DFT results

Q: What does revPBE give for tetragonal CoNiCu (No. 107)?
A: The total magnetic moment per atom is 0.73 μB per atom.

Q: What does GGA-PBEsol give for trigonal BAlP2 (No. 156) (remark: doubtful: the gap is so narrow that the bands may be inverted)?
A: The electron band mass is 0.28 m_e.

Task: estimate the GGA-PBE result for orthorhombic Fe6BC (No. 26).
Answer: heat of formation -0.08 eV atom⁻¹

Q: What does GGA-PBEsol give for hexagonal Li2Ag (No. 191) (lattice fixed to that of Li2Pt)?
A: The electronic density of states near the Fermi level (within about 0.2 eV) is 0.330 states/eV per atom, the Fermi velocity averaged over the Fermi surface is 7.506 10⁵ m/s, the directionally averaged bare plasma frequency is 6.816 eV, the unscreened plasma energy in the basal plane is 6.883 eV, the bare c-axis plasma frequency ω_p,c is 6.679 eV and the (ρλ)_avg over directions is 9.112 10⁻¹⁶ Ω m².

Task: estimate the WC result for Li8VO6 (R-3) (at 9 GPa).
Answer: V/N 7.6 Å3/atom

Task: estimate the r2SCAN+rVV10 result for rhombohedral BiFeO3 (No. 160).
Answer: V/N 12.7 Å3/atom
Measurements on BiFeO3 (R3c) find a volume of 12.46 Å³/atom (298 K, diffraction).

Task: estimate the rigid-ion Morse (force field) result for benitoite (BaTiSi3O9) (-0.5% (10-10) biaxial strain).
Answer: V/N 13.7 Å3/atom
As measured, unstrained BaTiSi3O9 (P-6c2) has a volume of 13.31 Å³/atom (diffraction).

Task: estimate the GGA-PBE result for β′-AgMg.
Answer: bulk modulus B_0 64 GPa
As measured, it has a bulk modulus of 66 GPa.

Q: What does rev-vdW-DF2 give for Sn3GeO4 (Cm) (+2% uniaxial strain along [001])?
A: The ΔE vs. the undeformed cell is 0.743 meV/atom and the uniaxial stress (tension positive) is 0.565 GPa.

Task: estimate the GGA-PBE result for orthorhombic NbMoV2O8 (No. 47) (+1.6% (001) biaxial strain).
Answer: total magnetic moment per atom 0.34 μB per atom

Task: estimate the r²SCAN result for orthorhombic LiLaVAs2 (No. 47) (FM ordering).
Answer: total magnetic moment per atom 0.48 μB per atom

Q: What does GGA-PBE give for Li2ZrN2 (P-3m1)?
A: The calculated direct band gap is 2.411 eV.

Task: estimate the r²SCAN result for orthorhombic GaScAl2O6 (No. 51) (Pmma configuration, 33% heteroatomic pairs).
Answer: D_calc 4.696 g/cm^3, average nearest-neighbor distance 1.876 Å, lattice constant a 5.158 Å, length of lattice vector b 7.479 Å and c lattice constant 4.852 Å

Q: What does GGA-PBEsol give for monoclinic SnZnTe2 (No. 8) (remark: without LO-TO splitting)?
A: The highest optical phonon frequency at Γ is 148 cm^-1.

Q: What does DFT-LDA give for Ti2HgC2 (P4mm) (on the lattice of Ti2HgN2) (remark: doubtful)?
A: The electronic density of states near the Fermi level (within about 0.2 eV) is 0.265 states/eV per atom.

Q: What does GGA-PBE give for trigonal ordered Sc0.5In0.5N (No. 156) (+1.2% (0001) biaxial strain)?
A: The ΔE vs. the undeformed cell is 2.694 meV/atom and the average in-plane stress (tensile positive) is 2.388 GPa.

Q: What does r²SCAN give for hexagonal Ni6BSi2 (No. 189)?
A: The electronic DOS g(E_F) is 0.408 states/eV per atom.

Q: What does GGA-PBE give for orthorhombic ordered Cs0.5Rb0.5Fe2As2 (No. 65) (-1.2% (100) biaxial strain)?
A: The V/N is 21.1 Å3/atom.

Task: estimate the HSE result for Tl2Al2SSe3 (P3m1) (-2.4% uniaxial strain along [1-100]).
Answer: calculated direct band gap 1.289 eV

Task: estimate the SevenNet-0 (machine-learned potential) result for tetragonal ordered MgHf0.5Zr0.5O3 (No. 123).
Answer: lowest optical phonon frequency at Γ (imaginary shown as negative) -242.1 cm^-1

Q: What does GGA-PBEsol give for NiAs-type AuSn (+2% (10-10) biaxial strain)?
A: The V/N is 22.8 Å3/atom.
Experiment gives unstrained AuSn (P63/mmc) a volume of 22.35 Å³/atom (diffraction).

Q: What does MACE-MPA-0 (machine-learned potential) give for trirutile-type Li2MoF6 (No. 136)?
A: The V/N is 12.0 Å3/atom.
In experiments on it, the volume is 11.21 Å³/atom (diffraction).

Task: estimate the PET-OMAD-S (machine-learned potential) result for Cu3Au-type AuAg3.
Answer: heat of formation -0.04 eV atom⁻¹

Task: estimate the revTPSS result for rhombohedral PbGeSTe (No. 160).
Answer: hole effective mass (harmonic mean over directions) 0.144 m_e